{"compound": "Mg3NiO4", "space_group": "I4/mmm", "method": "r2SCAN+U+rVV10", "ρ_calc [g cm⁻³]": 4.42, "E_compound − E_competing phases [meV atom⁻¹]": -2}
{"compound": "MoB2O6", "space_group": "I41", "method": "PBE", "volume [Å3/atom]": 28}
{"compound": "Ti4Ni5Sb5", "space_group": "I-4", "method": "PBE", "net magnetization [Bohr magnetons per atom]": 0.0}
{"compound": "SiAs2O4", "space_group": "P42/m", "method": "HSE06", "calculated band gap E_g [eV]": 2.5}
{"compound": "potassium copper manganese fluoride K2CuMnF6", "space_group": "I4/mmm, tetragonal", "method": "HSE06", "calculated lowest direct bandgap [eV]": 1.30}
{"compound": "intermetallic HoMgGa", "space_group": "P-62m, hexagonal", "method": "r2SCAN", "remark": "4f moments left out", "net magnetization [Bohr magnetons per atom]": 0.0}
{"compound": "barium calcium aluminum oxide BaCaAl4O8", "space_group": "Imm2, orthorhombic", "method": "HSE06", "calculated lowest direct bandgap [eV]": 6.67}
{"compound": "Sc3Zr2TiSi4", "space_group": "P-4n2", "method": "PBE", "largest atom-resolved magnetic moment [Bohr magnetons]": 0.65, "volume magnetization μ_0M [T]": 0.00, "magnitude of the spin polarization at the Fermi level [%]": 0.0, "energy of the lowest non-ferromagnetic order relative to the ferromagnetic state [meV per magnetic atom]": -7}
{"compound": "sodium copper cobalt oxide NaCuCo2O4", "space_group": "P-3m1, trigonal", "method": "r2SCAN", "ρ_calc [g cm⁻³]": 5.84, "E_compound − E_competing phases [meV atom⁻¹]": 1, "E_coh [eV/atom]": 4.57}
{"compound": "USeS", "space_group": "Immm, orthorhombic", "measured": "USeS (Pnma): saturation moment per atom 0.3633 μB (2 K, SQUID magnetometry)", "method": "r2SCAN", "largest atom-resolved magnetic moment [Bohr magnetons]": 2.32, "volume magnetization μ_0M [T]": 0.43, "magnitude of the spin polarization at the Fermi level [%]": 89, "energy of the lowest non-ferromagnetic order relative to the ferromagnetic state [meV per magnetic atom]": 7.9}
{"compound": "iron oxide Fe4O5", "space_group": "Cmcm, orthorhombic", "method": "PBE+U", "net magnetization [Bohr magnetons per atom]": 0.2}
{"compound": "titanium sulfide TiS3", "space_group": "P2_1/m, monoclinic", "system": "species: CuS Tl2S5, start: crystal", "method": "r2SCAN+rVV10", "energy given off on taking up solid CuS [eV per formula unit of CuS]": 0, "CuS uptake by weight in the first reaction step [%]": 0.0, "energy given off on taking up solid Tl2S5 [eV per formula unit of Tl₂S₅]": 0.17, "Tl2S5 uptake by weight in the first reaction step [%]": 263.4}